Computed values

BLYP gives monoclinic RuCo<sub>2</sub>Ni in #8 (+1.5% shear deformation between [100] and [010]) a density of states within about 0.2 eV of the Fermi level of 1.444 states/eV per atom, a mean Fermi velocity of 2.495 10⁵ m/s, a spin polarisation near the Fermi level of -7.32 % and a largest spin moment on one atom of 1.276 μB.

HSE06 gives cubic PdSe<sub>2</sub> in #205 (external pressure of 2 GPa) a density of states within about 0.4 eV of the Fermi level of 0.459 states/eV per atom.

MACE-MPA-0 (machine-learned potential) predicts that rhombohedral InGa<sub>6</sub>N<sub>7</sub> in #160 (remark: without LO-TO splitting) has a top optical phonon of 696 cm-1.

HSE06 predicts that rhombohedral CdHgS<sub>2</sub> in #160 ((10-10) in-plane biaxial strain of -0.75%) has a calculated smallest direct gap of 1.071 eV, an energy relative to the unstrained cell of 0.751 meV/atom and a mean in-plane stress, positive in tension of -0.619 GPa.

r²SCAN predicts that orthorhombic Zr<sub>6</sub>MoCu in #47 has a density of states within about 0.2 eV of the Fermi level of 1.028 states/eV per atom, a shear modulus (Hill average) of 42.40 GPa, a Young's modulus (Hill average) of 112.2 GPa, a Poisson's ratio (Hill average) of 0.324, a longitudinal speed of sound in a polycrystal of 4.775 km/s and a transverse speed of sound in a polycrystal of 2.439 km/s.

Experiment gives Fe3N (P6322) an ordered moment of 2.2 μB (powder, for Fe, 4.2 K, time-of-flight neutron diffraction). PBEsol predicts that epsilon-Fe<sub>3</sub>N (FM configuration) has a largest spin moment on one atom of 1.933 μB, a density of states within about 0.4 eV of the Fermi level of 0.915 states/eV per atom and a spin polarisation near the Fermi level of -36.60 %.

Experimentally, Li (Im-3m) has a volume of 21.61 Å³/atom (293 K, diffraction). PET-OMat-S (machine-learned potential) predicts that Li in Im-3m has a volume of 20.2 Å³/atom.

r2SCAN+D3(BJ) gives triclinic C<sub>6</sub>H<sub>4</sub>F<sub>4</sub>Br<sub>2</sub>P<sub>2</sub> in #2 a volume of 15.6 Å³/atom.

HSE06 gives trigonal Cs<sub>2</sub>YScSe<sub>4</sub> in #164 ((11-20) in-plane biaxial strain of +1.2%) a lattice constant a of 4.176 Å, a lattice constant c of 16.75 Å, a density of 4.744 g/cm³, a mean distance to the nearest neighbour of 3.018 Å, a shortest distance from Sc to its first shell of neighbours of 2.783 Å and a longest distance from Sc to its first shell of neighbours of 2.810 Å.

PBEsol gives tetragonal Rb<sub>2</sub>CdGeSe<sub>4</sub> in #82 (+1.5% shear deformation between [100] and [001]) a calculated smallest direct gap of 1.470 eV.

r²SCAN predicts that monoclinic Ba<sub>4</sub>Sn<sub>3</sub>Ge<sub>9</sub> in #8 (-0.8% [001] uniaxial strain) has a volume of 26.6 Å³/atom.

HSE06 gives rhombohedral Ru<sub>2</sub>CoAl<sub>4</sub> in #166 (remark: without LO-TO splitting) a top optical phonon of 355 cm-1.

PBEsol predicts that monoclinic CoPtAl<sub>2</sub> in #4 (-0.75% [100] uniaxial strain) has a volume of 13.2 Å³/atom.

rev-vdW-DF2 gives LaPd3Ge in Imma (remark: doubtful: it includes the strain energy of another functional's geometry) an energy of formation of -0.71 eV/atom.

HSE06 predicts that monoclinic Na<sub>5</sub>BiO<sub>5</sub> in #12 has a calculated band gap of 2.43 eV.

GW (G0W0@r2SCAN) gives trigonal RbZnInCl<sub>6</sub> in #149 a calculated smallest direct gap of 6.538 eV.